First-principles data

| Formula | Space group | Case | experiment | Method | Remark | Result |
|---|---|---|---|---|---|---|
| InAl2TiO6 | #2 | - | - | r2SCAN+U | - | theoretical least direct gap 2.53 eV |
| Cu2FeAlO4 | #164 | - | - | r2SCAN+U | - | theoretical least direct gap 1.49 eV |
| strontium peroxide | #65 | - | - | HSE06 | - | theoretical least direct gap 5.10 eV; theoretical band gap with spin-orbit coupling 4.75 eV |
| boron monoselenide | #166 | - | - | HSE06 | - | theoretical least direct gap 3.94 eV; theoretical band gap with spin-orbit coupling 2.63 eV |
| Cs3K7BaSb4 | R3m | - | - | HSE06 | - | theoretical least direct gap 1.41 eV |
| TiGeO4 | #65 | - | - | HSE06 | - | theoretical least direct gap 2.90 eV |
| barium trisulfide | #100 | - | BaS3 (P-421m): optical gap 2.6 eV (give or take 0.1, at room temperature, from a Tauc plot of transmittance, on a polycrystalline film), band gap 2.51 eV (nanostructure, diffuse reflectance), density 3.94 g/cm³ (single crystal, X-ray density, X-ray diffraction) | HSEsol | - | theoretical least direct gap 2.34 eV; theoretical band gap with spin-orbit coupling 2.27 eV; density 4.02 g/cm³; energy above competing phases 32 meV/atom |
| LiNiB6 | #64 | non-spin-polarized | - | r2SCAN | - | theoretical least direct gap 0.37 eV |
| ScTaO3S | P-1 | - | - | r2SCAN+rVV10 | - | theoretical least direct gap 2.32 eV |
| HoCCl6 | #11 | - | - | r2SCAN+rVV10 | 4f levels left out | theoretical least direct gap 4.07 eV |
| Sc2O3 | R-3c | - | Sc2O3 (Ia-3): band gap 6.3 eV | r2SCAN | - | theoretical least direct gap 4.86 eV |
| Cs8CrO5(N3)3F | #1 | - | - | HSE06 | - | theoretical least direct gap 1.83 eV; theoretical band gap with spin-orbit coupling 1.80 eV |